[r²SCAN+U] Ni3Hg2SbO8 in P43212: average volume per atom = 12.2 Å³ per atom
[r²SCAN+rVV10] Hf2O3Se in P21: average volume per atom = 14.5 Å³ per atom
[r²SCAN] TiTaRe2 in Fm-3m: average volume per atom = 15.6 Å³ per atom
[r²SCAN] Zr8B12SeS in P-6m2: average volume per atom = 11.7 Å³ per atom
[r²SCAN+rVV10] WO2 in P63/mmc: average volume per atom = 11.3 Å³ per atom; vs measured: WO2 (P21/c): volume 11.09 Å³/atom (diffraction)
[r²SCAN] W2CuN3 in P-3m1: average volume per atom = 10.7 Å³ per atom
[r²SCAN] Ta3VB8 in Fmmm: average volume per atom = 8.9 Å³ per atom
[r²SCAN] LuCoTe in F-43m: average volume per atom = 19.5 Å³ per atom
[r²SCAN] CuHfSi in Pnma: average volume per atom = 15.0 Å³ per atom
[r²SCAN] rock-salt InP in Fm-3m: average volume per atom = 20.8 Å³ per atom; vs measured: InP (F-43m): volume 25.41 Å³/atom (diffraction)
[r²SCAN] GaAlSiO4 in Pna21: average volume per atom = 14.4 Å³ per atom
[HSE] wurtzite ZnS: average volume per atom = 20.0 Å³ per atom; vs measured: volume 19.81 Å³/atom (diffraction)